Within r2SCAN+rVV10, monoclinic Lu1 O8 Sb3 [C2, no. 5] is found to have a cell volume per atom of 12 Å³ per atom.
As measured, C2 Sr1 (I4/mmm) has a volume of 19.09 Å³/atom (diffraction). cubic C2 Sr1 [Pa-3, no. 205] was studied in GGA-PBE, where its cell volume per atom equals 20 Å³ per atom.
Experimentally, F6 Fe2 Li1 (P42nm) has a volume of 11.34 Å³/atom (diffraction). orthorhombic F6 Fe2 Li1 [Cmmm, no. 65] was studied in r2SCAN+U, where its cell volume per atom equals 11 Å³ per atom.
Within HSEsol, KTlTe2 [I4/mcm] is found to have a cell volume per atom of 34 Å³ per atom.
monoclinic Be1 Mn2 O4 [P2_1/c, no. 14] was studied in r2SCAN+U, where its cell volume per atom equals 10 Å³ per atom.
tetragonal B2 Ba1 Se4 [P4/nbm, no. 125] was studied in GGA-PBE, where its cell volume per atom equals 25 Å³ per atom.
Within r2SCAN+rVV10, hexagonal H3 K1 Mn1 [P6_3/mmc, no. 194] is found to have a cell volume per atom of 13 Å³ per atom.
Within HSE, rhombohedral Be1 Li4 N2 [R-3m, no. 166] is found to have a cell volume per atom of 9 Å³ per atom.
hexagonal Bi1 Mg1 Na1 [P-62m, no. 189] was studied in r²SCAN, where its cell volume per atom equals 28 Å³ per atom.
orthorhombic Li1 N4 Nb3 [Pnnm, no. 58] was studied in r²SCAN, where its cell volume per atom equals 10 Å³ per atom.
GdMn2B6 [Immm] was studied in r²SCAN, where its cell volume per atom equals 9 Å³ per atom.
Na2CuAuBr6 [P1] was studied in r2SCAN+rVV10, where its cell volume per atom equals 27 Å³ per atom.
BaSr2Ag2 [Cmmm] was studied in r²SCAN, where its cell volume per atom equals 39 Å³ per atom.
hexagonal Nb1 S4 Ta1 [P-6m2, no. 187] was studied in r2SCAN+rVV10, where its cell volume per atom equals 19 Å³ per atom.
tetragonal Cl2 O1 Pd2 [I4_1/amd, no. 141] was studied in GGA-PBE, where its cell volume per atom equals 21 Å³ per atom.
Within r²SCAN, Gd3Au2In [P-3m1] is found to have a cell volume per atom of 25 Å³ per atom.